{"formula": "hexagonal FePb", "sg": "P6/mmm, hexagonal", "xc": "LDA", "computed electronic band gap [eV]": 0.00}
{"formula": "monoclinic HfSSe", "sg": "P2₁/m, monoclinic", "xc": "DSH", "computed electronic band gap [eV]": 1.58}
{"formula": "tetragonal NaGaSiO₄", "sg": "I4̄, tetragonal", "xc": "MS1", "computed electronic band gap [eV]": 4.64}
{"formula": "Ba2IrCu", "sg": "R3m", "xc": "r2SCAN+D3(BJ)", "computed electronic band gap [eV]": 0.00}
{"formula": "hexagonal VRuNi", "sg": "P6̄m2, hexagonal", "xc": "optB86b-vdW", "computed electronic band gap [eV]": 0.00}
{"formula": "tetragonal RuO₂", "sg": "P4₂/mnm, tetragonal", "case": "(110)-plane biaxial strain: +1%", "xc": "GGA-PBEsol", "computed electronic band gap [eV]": 0.00, "measured": "unstrained RuO2 (rutile, P42/mnm): band gap = 0 eV (metallic, no gap)"}
{"formula": "tetragonal NbPt₃", "sg": "P4/mmm, tetragonal", "case": "in the MoPt₃ lattice", "xc": "HSE06", "computed electronic band gap [eV]": 0.00}
{"formula": "rhombohedral ZnHfN₂", "sg": "R3̄m, rhombohedral", "xc": "DD-r2SCANH", "computed electronic band gap [eV]": 2.37}
{"formula": "MgIn2ZnF6", "sg": "Fm-3m", "xc": "HSE06", "computed electronic band gap [eV]": 3.66}
{"formula": "monoclinic MgY₄Se₇", "sg": "Cm, monoclinic", "xc": "GW (G₀W₀@PBEsol)", "computed electronic band gap [eV]": 1.43}
{"formula": "cubic SbRh₃", "sg": "Pm3̄m, cubic", "case": "(001)-plane biaxial strain: +1.2%", "xc": "PBEsol+SOC", "computed electronic band gap [eV]": 0.00}
{"formula": "orthorhombic NbCoMo₄", "sg": "Cmm2, orthorhombic", "case": "(001)-plane biaxial strain: +2.4%", "xc": "SCAN", "computed electronic band gap [eV]": 0.00}
{"formula": "cubic Fr₂MoCuI₆", "sg": "Fm3̄m, cubic", "case": "1 GPa", "xc": "HSE06", "remark": "not the ground state", "computed electronic band gap [eV]": 1.42}
{"formula": "trigonal Sn₃S₃Se₂Te", "sg": "P3m1, trigonal", "xc": "HSE06", "computed electronic band gap [eV]": 0.00}
{"formula": "orthorhombic Ag₂GeS₃", "sg": "Cmc2₁, orthorhombic", "xc": "GW (G₀W₀@r2SCAN)", "computed electronic band gap [eV]": 1.46, "measured": "band gap = 2.04 eV (powder, UV-vis diffuse reflectance)"}
{"formula": "rhombohedral CsZnCdBO₃Cl₂", "sg": "R3, rhombohedral", "xc": "GGA-PBEsol", "computed electronic band gap [eV]": 3.16}
{"formula": "HgCd4SeTe4", "sg": "R3m", "xc": "MN15", "computed electronic band gap [eV]": 1.59}
{"formula": "tetragonal ScTaP", "sg": "P4/nmm, tetragonal", "xc": "HSE06", "computed electronic band gap [eV]": 0.00}
{"formula": "orthorhombic TiMoSi₂", "sg": "Immm, orthorhombic", "xc": "HSE12+SOC", "computed electronic band gap [eV]": 0.00}
{"formula": "Au2InAlS2Se2", "sg": "C2", "xc": "r2SCANh", "computed electronic band gap [eV]": 2.42}
{"formula": "trigonal BaTiAs₂O₈", "sg": "P3̄, trigonal", "xc": "B3LYP", "computed electronic band gap [eV]": 4.88}
{"formula": "InAl2P2As", "sg": "I-4m2", "case": "-1.2% uniaxial strain along [110]", "xc": "HSEsol", "computed electronic band gap [eV]": 1.97}
{"formula": "B3AlP3As", "sg": "Amm2", "xc": "HSE06", "computed electronic band gap [eV]": 0.50}
{"formula": "rhombohedral CaAg₂Ga", "sg": "R3̄m, rhombohedral", "xc": "LDA+SOC", "computed electronic band gap [eV]": 0.00}